First-principles data

crystal; symmetry; system; method; remark; result; experimental value
TiPd3; I4/mmm; (100) surface, 9.7 Å film; HSEsol; doubtful: it includes the strain energy of another functional's geometry; specific surface energy 2.13 J m-2; -
BiIn2Sb3Te9; P1, #1; neutral fluorine interstitial, 30-atom simulation cell; rVV10; -; maximum host-atom displacement Δr_max 1.024 angstrom; -
In4Al3P5Sb2; Cm, #8; tellurium incorporated on the antimony sublattice (next to 3 Al and 1 In), on 1 of 4 sublattice sites; hybrid DFT (HSE06); -; "calculated width of the largest electronic gap close to E_F 1.122 eV; calculated occupied-unoccupied gap 0.000 eV"; -
ZrTa5Mo6; Immm; (001) surface, 6.8 Å film; r2SCAN+D3(BJ)+SOC; doubtful: it includes the strain energy of another functional's geometry; specific surface energy 3.42 J m-2; -
ZnS2C2O6F6; R-3, #148; -; DFT-LDA; -; m_e* 2.04 mₑ; -
Be2Zn3SSe4; I-4m2, #119; arsenic incorporated on the sulfur sublattice, on 1 of 5 sublattice sites; DFT (r2SCAN); -; substitution energy 2.67 eV; -
In2Al2NAs3; Amm2; Cd substituting for In (next to 2 As and 2 N), 12.5% Cd; DFT (r2SCAN); -; "unit-cell parameter a 3.987 angstrom; lattice parameter b 7.812 angstrom; c lattice constant 11.16 angstrom; avg. dopant–NN distance (4 neighbors) 2.599 angstrom; ΔV/V (per-atom volumes) -0.151 %"; -
Nb2Au; P4/nmm; (100) surface, 5.0 Å film; r2SCAN+rVV10; -; density of states within about 0.2 eV of the Fermi energy 0.724 states/eV per atom; -
NaCl-type NpAs; -; -; PET-OMat-S (machine-learned potential); -; average volume per atom 24.8 Å^3/atom; volume = 24.67 Å³/atom (diffraction)
Ag2HPO4; P3_112, #151; lead incorporated on the silver sublattice (5-fold site), on 1 of 6 sublattice sites; hybrid DFT (HSE06); -; substitution energy -0.30 eV; -
YCo2Ga2; I4/mmm; (100) surface, 4.0 Å film; hybrid DFT (HSE06); doubtful: it includes the strain energy of another functional's geometry; specific surface energy 1.11 J m-2; -
NiBi; Cmcm, #63; -; PET-OMat-S (machine-learned potential); -; enthalpy of formation 0.07 eV atom⁻¹; NiBi (P63/mmc): formation enthalpy = -7.8 kJ/mol, or -0.0404 eV/atom
C40 VSi2; P6222; (11-20) surface, 7.5 Å film; DFT (PBEsol); -; work function 4.44 eV; VSi2 (P6222): work function = 3.2 eV (298 K)
V3W5; P4/mmm; -; DFT (r2SCAN); -; enthalpy of formation -0.10 eV atom⁻¹; -
CsBrF6; R-3m; (11-20) surface, 14.4 Å film; hybrid DFT (HSE06); -; calculated band gap 4.78 eV; -
TlSe-type InGaTe2 (1 0 0); -; t_film = 4.1 Å; DFT-LDA; -; ionization potential (IP) 5.22 eV; -
Pt3TeS4Se; -; two-dimensional crystal; hybrid DFT (HSE06); doubtful; ionization potential (IP) 5.97 eV; -
Zr2O; P42/mnm; (001) surface, 4.9 Å film; DFT (r2SCAN); -; specific surface energy 1.80 J m-2; -
Sn2PtSe6; P-31m, #162; -; DFT (r2SCAN); doubtful: it includes the strain energy of another functional's geometry; enthalpy of formation -0.47 eV atom⁻¹; -
V4Fe3CoPt2Ni6; C2, #5; -; DFT (PBEsol); -; enthalpy of formation -0.19 eV atom⁻¹; -
Nb5Se4; I4/m; Ti substituting for Nb (7-fold site), 1 in 15; DFT (r2SCAN); -; substitution energy -0.96 eV; -
Ag2RhBr6; P-31m, #162; two-dimensional crystal, layer number N = 1; rVV10; -; cleaving energy 0.31 J m-2; -
Nb3Bi; Pm-3n, #223; cadmium incorporated on the bismuth sublattice, on 1 of 8 sublattice sites; optPBE-vdW; -; density of states within about 0.4 eV of the Fermi energy 1.002 states/eV per atom; -
Si3Ge2C; Cmc2_1, #36; -; PET-MAD-S 1.6 (machine-learned potential); -; average volume per atom 16.7 Å^3/atom; -
RhPdCuIn; F-43m, #216; neutral rhodium-on-copper antisite defect, relative to the pure elements, supercell of 32 atoms; DFT (PBEsol); doubtful; E_form 1.11 eV; -
Li2TeI6; R-3, #148; two-dimensional crystal, N = 2 layers; DFT-LDA; -; ionization potential (IP) 6.54 eV; -
CaPtH4 (1 1 0); Immm, #71; t_film = 12.0 Å; DFT-LDA; -; electron affinity χ 4.20 eV; -
chalcopyrite MgSiP2; I-42d, #122; iridium incorporated on the silicon sublattice, on 1 of 10 sublattice sites; GAM; -; "total magnetic moment per cell 0.998 μ_B; maximum spin magnetic moment on a single atom 0.343 μ_B"; -
Zr2WMoC4; P2/m, #10; neutral zirconium-on-tungsten antisite defect, relative to the pure elements, supercell of 32 atoms; PET-OMat-S (machine-learned potential); -; E_form -1.71 eV; -
CaY5Se6; C2/m, #12; -; DFT (r2SCAN); -; calculated band gap 0.00 eV; -
TmH3; P6_3/mmc, #194; -; DFT (r2SCAN); -; "density of states within about 0.4 eV of the Fermi energy 0.468 states/eV per atom; spin polarization near the Fermi level -92.45 %; maximum spin magnetic moment on a single atom 1.815 μ_B"; -
HfSnS3Se; P-1; Br substituting for Se, 1 in 4; optB86b-vdW; doubtful: it includes the strain energy of another functional's geometry; substitution energy -0.36 eV; -